We ran DFT-LDA on Zn3S2Se (P31m) and found that its hole eff. mass (directional harmonic avg.) is 0.334 m_e.

We ran DFT (PBEsol) on tetragonal ordered Hf$_{0.5}$Zr$_{0.5}$S$_{2}$ (P4/nbm) and found that its mass per unit volume is 5.543 g/cc, its ⟨d$_{NN}$⟩ is 2.493 Å, its cell parameter a is 6.244 Å, its c lattice constant is 6.117 Å and its average nearest-neighbor distance at the 10-coordinate S site is 2.970 Å.

We ran DFT (PBEsol) on YScO3 (P3m1) (at 4.5 GPa) and found that its theoretical minimum vertical band gap is 4.157 eV.

When orthorhombic ordered Na$_{0.5}$Li$_{0.5}$SbSe$_{2}$ (Pmm2) (+2% uniaxial strain along [001]) is calculated with DFT (PBE), the effective mass of electrons is 0.06 m_e.

When cubic PtNiSi (F-43m) (at 20 GPa) is calculated with r2SCAN meta-GGA, the density of electronic states g(E) within roughly 0.2 eV on either side of the Fermi level is 0.517 states/eV per atom and the average v$_{F}$ is 7.662 10⁵ m/s.

We ran DFT (PBE) on tetragonal La$_{2}$CoZrO$_{6}$ (P4/mmm) and found that its magnetic moment is 0.10 Bohr magnetons per atom.

We ran PET-OMAD-S (machine-learned potential) on 4H-SiC (P6$_{3}$mc) (+3% uniaxial strain along [0001]) and found that its average volume per atom is 10.6 Å^3/atom. Measurements on unstrained SiC (R3m) find a volume of 10.35 Å³/atom (diffraction).

We ran GLLB-SC on tetragonal GeH$_{2}$ (P4$_{3}$2$_{1}$2) (+1.12% shear strain between [100] and [001]) and found that its theoretical minimum vertical band gap is 2.372 eV.

When tetragonal YIn$_{2}$ (P4/nmm) is calculated with SevenNet-0 (machine-learned potential), the average volume per atom is 27.2 Å^3/atom.

When rhombohedral MgAl$_{2}$As$_{2}$ (R-3m) is calculated with PET-MAD-S 1.6 (machine-learned potential), the Voigt–Reuss–Hill shear modulus is 34.27 GPa, the polycrystalline Young's modulus (Hill) is 87.62 GPa, the elastic stiffness c11 is 120.5 GPa, the elastic stiffness c12 is 39.56 GPa, the elastic stiffness c13 is 39.30 GPa and the elastic stiffness c33 is 115.6 GPa.

We ran DFT (PBE) on cubic ordered BaTe$_{0.25}$Se$_{0.75}$ (Pm-3m) and found that its elastic stiffness c44 is 14.28 GPa, its ν (Hill average) is 0.254, its polycrystalline longitudinal elastic wave velocity v$_{l}$ is 3.509 km/s, its polycrystalline transverse sound velocity is 2.015 km/s and its Debye temperature from elastic constants is 196.8 K.

We ran DFT-LDA on GeSc2TiO6 (R3) (+2% biaxial strain in the (0001) plane, other dimensions held) and found that its theoretical band gap is 1.79 eV.